RbNiF3 (Pm-3m): theory against experiment

Lattice constant a. Calculations give 3.955 Å with DFT (LDA). In the lab it is 4.074 Å and 4.07 Å (3C perovskite, X-ray diffraction).